When LaFeSi (P4/nmm) is measured, the work function is 3.2 eV (powder). According to PBEsol, the (100) face of LaFeSi in P4/nmm, no. 129 (12.1 Å film) (remark: doubtful) has a workfunction of 3.23 eV.
According to LDA, the (010) face of CoNiAs2 in Pnnm, no. 58 (12.5 Å film) has a workfunction of 5.14 eV.
Measurements on NiSi2 (Fm-3m) find a work function of 5.03 eV. At the vdW-DF-cx level, the (111) surface of NiSi2 in Fm-3m (15.6 Å film) shows a workfunction of 4.58 eV.
At the r2SCAN level, the (001) face of TaNb2C3 in I4/mmm, no. 139 (20.2 Å film) shows a workfunction of 3.57 eV.
At the r2SCAN level, the (0001) face of BaPb3 in R-3m, no. 166 (22.6 Å film) shows a workfunction of 3.13 eV.
At the PBEsol level, the (110) face of CeHfN2 in P4/mmm, no. 123 (9.5 Å film) shows a workfunction of 1.80 eV.
At the RPBE level, the (11-20) face of InPb in R-3m, no. 166 (10.5 Å film) shows a workfunction of 3.45 eV.
At the PBE level, a (111)-cut slab of Ir2P (about 10 Å thick) shows a workfunction of 4.95 eV.
According to PW91, the (0001) face of NaMo3Se3 in P63/m, no. 176 (11.2 Å film) has a workfunction of 4.32 eV.
According to LDA, the (110) face of PdNi3 in Pmmm, no. 47 (4.1 Å film) has a workfunction of 5.38 eV.
At the PBEsol level, the (010) surface of TiTaMo2 in Imm2 (6.7 Å film) shows a workfunction of 4.68 eV.
At the PBE level, the (010) face of CoNiSi in Pnma, no. 62 (5.5 Å film) shows a workfunction of 4.82 eV.
According to r2SCAN, the (11-20) face of Zr2CN in R-3m, no. 166 (4.9 Å film) has a workfunction of 3.22 eV.
In experiments on HfC (Fm-3m), the work function is 3.47 eV (298 K). At the PBE level, the (001) face of rock salt HfC in Fm-3m, no. 225 (11.6 Å film) shows a workfunction of 4.14 eV.
According to PBE, the (010) face of Ni2GaAs in Pmc21, no. 26 (5.8 Å film) has a workfunction of 4.65 eV.
According to PBE, the (100) face of NbW in Cmmm, no. 65 (8.0 Å film) has a workfunction of 3.81 eV.